With HSEsol, we obtain for tetragonal NaH2N in P-421m, #113 a computed electronic band gap of 4.04 eV.
With r2SCAN, we obtain for monoclinic VMg4PAs6 in Cm, #8 a highest Gamma-point phonon wavenumber of the calculated cell of 389.4 cm-1 and an energy of mixing ΔE_mix (reference states: Mg2PAs3 and Mg2VAs3, both in space group Cmc21) of 2.102 meV per atom.
With HSE06, we obtain for monoclinic TiTl2Br6 in C2/m, #12 (at the lattice parameters of Tl2ZrBr6) a computed minimum vertical band gap of 2.653 eV.
With HSE12, we obtain for hexagonal GaV4GeC2 in P-6m2, #187 a computed electronic band gap of 0.00 eV.
Calculations on hexagonal ordered LaZn0.5Cd1.5 in P-6m2, #187 with rSCAN (remark: doubtful: it includes the strain energy of another functional's geometry) yield an energy of mixing ΔE_mix (reference states: LaCd2 and LaZn2, both in space group P6/mmm) of 22.19 meV per atom.
With r2SCAN, we obtain for hexagonal HgCaO2 in P63/mmc, #194 (remark: doubtful: two programs disagree under PBEsol) a ⟨dNN⟩ of 2.065 Å.
When Y2O3 (bixbyite, Ia-3) is measured, the band gap is 5.5 eV. Calculations on monoclinic Y2O3 in C2/m with revTPSS yield a computed electronic band gap of 4.12 eV.
With PET-OMat-S (machine-learned potential), we obtain for SiGe7 in I-42m a mean κ_lat (T = 300 K) of 35.48 W/m-K, an in-plane (⊥ c) lattice thermal conductivity at room temperature of 36.46 W/m-K, a κL along the c axis at room temperature of 33.53 W/m-K and an average lattice thermal conductivity of the isotopically pure crystal at room temperature of 39.44 W/m-K.
With PBEsol, we obtain for tetragonal ZnAu2Sc in P4/mmm, #123 (remark: without LO-TO splitting) a highest-frequency Γ mode without LO–TO splitting of 209 cm-1.
With HSE06, we obtain for BaCdAl in I4/mmm a density of states N(E) averaged over approximately EF ± 0.2 eV of 0.546 states/eV per atom.
Calculations on Ge3S5Se in Cm with optB88-vdW (remark: without LO-TO splitting) yield a highest-frequency Γ mode without LO–TO splitting of 358 cm-1.
Calculations on rhombohedral VBaF6 in R-3m, #166 with r2SCAN (remark: without LO-TO splitting) yield a highest-frequency Γ mode without LO–TO splitting of 628 cm-1.